First-principles data

With PET-OMAD-S+D3(BJ) (machine-learned potential), we obtain for InGa$_{2}$Se$_{2}$S [Cm] (remark: without LO-TO splitting) an ω$_{max}$(Γ) of 335 cm⁻¹. With DFT-LDA, we obtain for the (110) surface of Li2ClF [P4/mmm] (16.5 Å film) an electron affinity (EA) of 1.35 eV. With HSE06 hybrid DFT, we obtain for GeSb$_{2}$SeTe$_{3}$ [R3m] a calculated band gap of 0.52 eV. Calculations on PdAu [P$\bar{6}$m2] with DFT (PBEsol) yield an average DOS within approximately ±0.2 eV of the Fermi level of 0.610 states/eV per atom and an avg. Fermi velocity v$_{F}$ of 5.472 10⁵ m/s. With HSE03, we obtain for the (11$\bar{2}$0) face of ScGaN$_{2}$ [P3m1] (thickness t = 8.4 Å) a calculated lowest direct bandgap of 2.613 eV. With PBE+D3, we obtain for B on a lattice site in a sheet of carbon (C) (on 1 of 32 sublattice sites) (remark: doubtful: the moment doesn't fit the electron count, so bands are partly filled on this k-mesh) a calculated gap between the highest occupied and lowest unoccupied levels of 0.000 eV. Calculations on the (010) face of orthorhombic dimolybdenum carbide (thickness t = 9.1 Å) with DFT (PBE) yield a mean NN distance of 2.081 Å, a slab thickness between the outermost nuclei of 7.659 Å and a separation of the closest pair of atoms of 2.032 Å. With DFT (PBEsol), we obtain for the (100) surface of TiRuO4 [Cmmm] (6.4 Å film) an average DOS within approximately ±0.2 eV of the Fermi level of 0.687 states/eV per atom. With r2SCAN meta-GGA, we obtain for Ag$_{6}$ZnSi [Pmm2] an average DOS within approximately ±0.4 eV of the Fermi level of 0.256 states/eV per atom. With r2SCAN meta-GGA, we obtain for a neutral Cd vacancy in PbCdSeTe [R3m] (28-atom cell, from the pure elements) (remark: doubtful) a formation enthalpy of 1.87 eV. With r2SCAN meta-GGA, we obtain for the (0001) surface of α-quartz GeO2 [P3221] (5.8 Å film) an ionisation energy of 8.58 eV. Calculations on stannite Cu$_{2}$CdSnTe$_{4}$ with TPSS yield a calculated width of the largest electronic gap close to E$_{F}$ of 0.522 eV and a calculated gap between the highest occupied and lowest unoccupied levels of 0.000 eV. Calculations on Ge substituting for Si (6-fold site) in NbReSi [P-62m] (11.1% Ge) with r2SCAN meta-GGA yield an average DOS within approximately ±0.4 eV of the Fermi level of 0.449 states/eV per atom. With DFT (PBE), we obtain for the (100) surface of PdNiSi2 [Pmn21] (11.9 Å film) a mean NN distance of 2.324 Å, a slab thickness between the outermost nuclei of 10.09 Å and a separation of the closest pair of atoms of 2.224 Å. Experiment gives the (001) surface of KCl (Fm-3m) a surface energy of 0.11 J/m² (single crystal, (001) face, 298 K, in air, cleavage). Calculations on the (001) face of rock-salt potassium chloride [Fm$\bar{3}$m] (thickness t = 15.6 Å) with AM05 (remark: doubtful: it includes the strain energy of another functional's geometry) yield a surface energy of 0.09 J/m2. Calculations on an isolated sheet of V$_{2}$TaNbAs$_{4}$Br$_{4}$ with optB86b-vdW yield an average DOS within approximately ±0.4 eV of the Fermi level of 0.665 states/eV per atom, a spin polarisation of the electronic states near the Fermi level of -8.79 % and a largest local spin magnetic moment μ$_{spin}$ of 0.703 μ_B. With r2SCAN meta-GGA, we obtain for a neutral O vacancy defect in stishovite (silica) (simulation box of 24 atoms) a mean outward displacement of first-shell atoms from the defect site of -0.045 Å and a greatest distance moved by any host atom of 0.080 Å. Calculations on a neutral P vacancy defect (site 2 of 4) in Ga$_{3}$AlP$_{4}$ [P3m1] (32-site supercell, all Δμ = 0 relative to the elemental phases) with DFT (PBE) yield a formation enthalpy of 3.07 eV. Calculations on In substituting for Zn in ZnCd3O4 [P-43m] (1 in 4) with MACE-MPA-0 (machine-learned potential) yield a substitutional energy of -0.48 eV. With HSE03, we obtain for the (010) face of HZO (HfZrO$_{4}$) [Pmmn] (thickness t = 5.4 Å) an electron affinity (EA) of 1.94 eV. With MACE-MPA-0 (machine-learned potential), we obtain for a neutral O self-interstitial in ferroelectric lithium tantalate [R3c] (40-site supercell, all Δμ = 0 relative to the elemental phases) a formation enthalpy of 1.81 eV. As measured, Gd2O3 (Ia-3) has a volume of 15.70 Å³/atom (diffraction). Calculations on hexagonal gadolinium oxide [P$\bar{3}$m1] with PET-OMat-S+D3(BJ) (machine-learned potential) yield a volume of 14.1 A^3/atom. With HSE06@PBE, we obtain for the (11-20) surface of MgCdS2 [P3m1] (6.1 Å film) an ionisation energy of 6.88 eV. Calculations on the (100) face of ZrNiSi$_{2}$ [Pmn2$_{1}$] (thickness t = 3.8 Å) with optB86b-vdW yield a work function φ of 4.52 eV. Calculations on a Sb atom occupying a Te lattice site in Zn$_{2}$SeTe [P$\bar{4}$m2] (on 1 of 8 sublattice sites) with DFT (PBEsol) yield a substitutional energy of 1.61 eV. With r2SCAN meta-GGA, we obtain for a (11-20) film of ZrB2 (about 8 Å thick) a calculated band gap of 0.00 eV. With HSEsol, we obtain for the (11$\bar{2}$0) face of In$_{3}$Ga$_{2}$P$_{3}$As$_{2}$ [R3m] (thickness t = 8.2 Å) an electron affinity (EA) of 3.79 eV. Calculations on As$_{15}$Te [Cm] (dopants far apart) with DFT (PBEsol) yield a minimum Te–Te separation of 4.643 Å. With HSE06 hybrid DFT, we obtain for the (11-20) surface of Al3AsSb2 [P3m1] (10.6 Å film) an ionisation energy of 5.40 eV. With DFT (PBEsol), we obtain for a Br atom occupying a S lattice site (site 2 of 3) in Pb$_{7}$S$_{6}$Se [R$\bar{3}$m] (5.56% Br doping) a calculated gap between the highest occupied and lowest unoccupied levels of 0.000 eV and a calculated width of the largest electronic gap close to E$_{F}$ of 0.200 eV. Calculations on a neutral Zn-on-Mg antisite in MgZn2O3 [P21] (24-atom cell, from the pure elements) with DFT (PBE) yield a formation enthalpy of 2.44 eV. Calculations on a neutral Bi vacancy defect in a sheet of bismuth selenide (Bi$_{2}$Se$_{3}$) (simulation box of 35 atoms) with DFT (PBE) (remark: doubtful: the moment doesn't fit the electron count, so bands are partly filled on this k-mesh) yield a calculated width of the largest electronic gap close to E$_{F}$ of 0.982 eV and a calculated gap between the highest occupied and lowest unoccupied levels of 0.000 eV.